Simulation summary

[r2SCAN+D4] rock-salt SrTe in Fm-3m, cubic: isotropic shear modulus = 23.1 GPa, isotropic Young's modulus = 57.0 GPa, isotropic Poisson's ratio = 0.236, elastic constant C11 = 86.2 GPa, elastic constant C12 = 10.9 GPa, elastic constant C13 = 10.9 GPa
[AM05] Nb: isotropic shear modulus = 31.2 GPa, isotropic Young's modulus = 88.6 GPa, isotropic Poisson's ratio = 0.419, elastic constant C11 = 265 GPa, elastic constant C12 = 141 GPa, elastic constant C13 = 141 GPa; vs lab value: shear modulus 38 GPa (bcc), Young's modulus 100 GPa (bcc), Poisson's ratio 0.39 (298 K), C11 246.5 GPa (bcc, single crystal, 300 K), C12 129 GPa (bcc)
[HSEsol] Ta4AlC3 MAX phase: isotropic shear modulus = 172 GPa, isotropic Young's modulus = 423 GPa, isotropic Poisson's ratio = 0.232, elastic constant C11 = 496 GPa, elastic constant C12 = 169 GPa, elastic constant C13 = 159 GPa; vs lab value: shear modulus 132 GPa (β, 413 MAX phase), Young's modulus 324 GPa (β, 413 MAX phase), Poisson's ratio 0.23 (β)
[DFT-PBEsol] kagome metal CsTi3Bi5: isotropic shear modulus = 16.0 GPa, isotropic Young's modulus = 40.2 GPa, isotropic Poisson's ratio = 0.257, elastic constant C11 = 89.4 GPa, elastic constant C12 = 38.6 GPa, elastic constant C13 = 12.8 GPa
[B3LYP] hP12-WB2 in P63/mmc, hexagonal: isotropic shear modulus = 225 GPa, isotropic Young's modulus = 549 GPa, isotropic Poisson's ratio = 0.217, elastic constant C11 = 602 GPa, elastic constant C12 = 133 GPa, elastic constant C13 = 190 GPa
[RPBE] Nb4AlC3 in P63/mmc, hexagonal: isotropic shear modulus = 144 GPa, isotropic Young's modulus = 350 GPa, isotropic Poisson's ratio = 0.220, elastic constant C11 = 412 GPa, elastic constant C12 = 117 GPa, elastic constant C13 = 122 GPa; vs lab value: shear modulus 127 GPa, Young's modulus 306 GPa, Poisson's ratio 0.2 (413 MAX phase)
[rVV10] NaBH4 in P42/nmc, tetragonal: isotropic shear modulus = 11.8 GPa, isotropic Young's modulus = 30.4 GPa, isotropic Poisson's ratio = 0.285
[HSEsol] α-Li2IrO3 in C2/m: isotropic shear modulus = 55.8 GPa, isotropic Young's modulus = 143 GPa, isotropic Poisson's ratio = 0.283, elastic constant C11 = 162 GPa, elastic constant C12 = 84.4 GPa, elastic constant C13 = 62.6 GPa
[optB86b-vdW] 413 MAX phase AlTi4N3: isotropic shear modulus = 156 GPa, isotropic Young's modulus = 374 GPa, isotropic Poisson's ratio = 0.197, elastic constant C11 = 419 GPa, elastic constant C12 = 106 GPa, elastic constant C13 = 108 GPa; vs lab value: shear modulus 127 GPa (polycrystal, 295 K, ultrasonic pulse-echo), Young's modulus 310 GPa (polycrystal, 295 K, ultrasonic pulse-echo), Poisson's ratio 0.22 (polycrystal, 295 K, ultrasonic pulse-echo)
[SCAN] cubic BaTiO3 in Pm-3m: isotropic shear modulus = 121 GPa, isotropic Young's modulus = 297 GPa, isotropic Poisson's ratio = 0.230, elastic constant C11 = 319 GPa, elastic constant C12 = 115 GPa, elastic constant C13 = 115 GPa; vs lab value: Young's modulus 120 GPa (cubic, ceramic, above Tc), C11 214 GPa (cubic), C12 140 GPa (cubic); BaTiO3 (P4mm): shear modulus 38 GPa (ceramic, 298 K, about 99% dense, ultrasonic); BaTiO3 (tetragonal, P4mm): Poisson's ratio 0.332 (polycrystal, 293 K)
[revTPSS] CsCl-type CsBr: isotropic shear modulus = 8.47 GPa, isotropic Young's modulus = 20.8 GPa, isotropic Poisson's ratio = 0.230, elastic constant C11 = 27.9 GPa, elastic constant C12 = 5.4 GPa, elastic constant C13 = 5.4 GPa; vs lab value: shear modulus 8.8 GPa (cubic, polycrystal, 293 K), Young's modulus 22 GPa, Poisson's ratio 0.259 (CsCl structure, 300 K, Hill average of single-crystal constants, ultrasonic pulse), C11 30.63 GPa (CsCl type, single crystal, 298 K, adiabatic), C12 8.41 GPa (single crystal, 300 K)
[BEEF-vdW] α-BiB3O6 in C2, monoclinic: isotropic shear modulus = 26.4 GPa, isotropic Young's modulus = 67.6 GPa, isotropic Poisson's ratio = 0.282, elastic constant C11 = 167 GPa, elastic constant C12 = 68.5 GPa, elastic constant C13 = 58.1 GPa